Calculated properties

Compound	Space group	System	Functional	Remark	Result	experiment
monoclinic ZnNiNa₂O₄	P2/m	+1.2% uniaxial strain along [100]	HSE06	doubtful	calculated smallest direct gap 1.350 eV	-
orthorhombic GaSc₄As₅	Imm2	on the lattice of In4GaAs5	HISS+SOC	-	calculated smallest direct gap 2.358 eV	-
tetragonal GaCd₂CuSe₄	I-4	-	HSE06	-	calculated smallest direct gap 1.230 eV	-
hexagonal LiO	P63/mmc	-	HSE06	-	calculated smallest direct gap 4.333 eV	optical gap 3.0 eV (powder, 295 K, UV/Vis diffuse reflectance)
Au3NbSeTe3	R3m	-	HSE06	-	calculated smallest direct gap 1.868 eV	-
triclinic Sb₂SnSe₅	P1	-0.8% biaxial strain in the (001) plane	GW (G0W0@HSE06)	-	calculated smallest direct gap 2.668 eV	-
Bi2O2Se	I4/mmm	-1% uniaxial strain along [100]	HSE06	-	calculated smallest direct gap 2.089 eV	-
rhombohedral GeBi₂STe₃	R3m	-	rVV10	-	calculated smallest direct gap 0.332 eV	-
rhombohedral Ga₃In₂Sc₂N₇	R3m	-	optPBE-vdW	-	calculated smallest direct gap 1.031 eV	-
orthorhombic ZnBeSe₂	Pmc2₁	-	DD-r2SCANH	-	calculated smallest direct gap 3.969 eV	-
rhombohedral ordered Ga₀.₂Al₀.₈As₀.₂Sb₀.₈	R3m	-3% biaxial strain in the (0001) plane	HSE06	-	calculated smallest direct gap 0.591 eV; energy relative to the unstrained cell 21.09 meV/atom; mean in-plane stress, positive in tension -4.191 GPa	-
Al2BAs3	Imm2	-	HSE03	-	calculated smallest direct gap 1.593 eV	-
Ca2Ag2SeTeF2	P4mm	on the lattice of Sr2Ag2SeTeF2	PBE0	-	calculated smallest direct gap 2.200 eV	-
GaNbO4	I-4m2	-	HSE06	-	calculated smallest direct gap 3.471 eV	-
cubic Cs₂SCl₆	Fm-3m	-	HSE06	-	calculated smallest direct gap 3.236 eV	-
trigonal InSc₄AlN₆	P3m1	-	DD-r2SCANH	-	calculated smallest direct gap 2.373 eV	-
orthorhombic AlIn₂As₃	C222₁	-	optB86b-vdW	-	calculated smallest direct gap 0.319 eV	-
tetragonal Al₂BP₂As	I-4m2	-	r2SCAN+D3(BJ)	-	calculated smallest direct gap 1.121 eV	-
orthorhombic zirconium(IV) oxide (ZrO₂)	Pbca	-	HISS	-	calculated smallest direct gap 6.314 eV	ZrO2 (monoclinic, P21/c): smallest direct gap 5.3 eV (electron energy loss spectroscopy)
monoclinic scandium orthoniobate (ScNbO₄)	C2/c	-	HSE06	-	calculated smallest direct gap 5.006 eV	ScNbO4 (P2/c): optical gap 4.8 eV (from a fit with excitons, not a Tauc plot, at room temperature, by diffuse reflectance, on a powder)
MgIn2SnAs4	I-42m	-	PBE0+SOC	-	calculated smallest direct gap 1.342 eV; shear modulus (Hill average) 27.88 GPa; Young's modulus (Hill average) 71.85 GPa; elastic constant C11 81.23 GPa; elastic constant C12 44.17 GPa; elastic constant C13 44.58 GPa	-
stannite SnHgCu₂Se₄	I-42m	-	HISS	-	calculated smallest direct gap 0.825 eV	band gap 0.17 eV (stannite, 300 K, direct)
orthorhombic potassium metaniobate (KNbO₃)	Amm2	+1.2% biaxial strain in the (001) plane	TASK	-	calculated smallest direct gap 3.771 eV	-
InAl2P2Sb	Cm	-1.2% uniaxial strain along [100]	r²SCAN	-	calculated smallest direct gap 1.400 eV	-
Ge3O4	P21/c	-	rVV10	-	calculated smallest direct gap 2.933 eV	-
cubic LaSeCl	F-43m	-	GW (G0W0@PBE)	-	calculated smallest direct gap 4.523 eV	-
TlTeS	P1	+1.5% biaxial strain in the (001) plane	GGA-PBEsol	-	calculated smallest direct gap 0.643 eV	-
Cd2Zn3S4Se	I-4m2	-	HSE06	-	calculated smallest direct gap 2.285 eV; shear modulus (Hill average) 25.08 GPa; Young's modulus (Hill average) 66.76 GPa; elastic constant C11 107.0 GPa; elastic constant C12 33.27 GPa; elastic constant C13 55.64 GPa	-
NaHClBr	Cm	+1.5% biaxial strain in the (100) plane, other dimensions held	HSE06	-	calculated smallest direct gap 5.632 eV	-
ZnAsP	Cm	on the lattice of HgAsP	HISS	-	calculated smallest direct gap 0.649 eV	-
monoclinic ordered Sc₀.₅Ga₀.₂₅Al₀.₂₅N	P2/m	+1% uniaxial strain along [100]	HSE06	-	calculated smallest direct gap 2.312 eV	-
BaSr2CaSe4	P2/m	-	mBEEF	-	calculated smallest direct gap 2.890 eV	-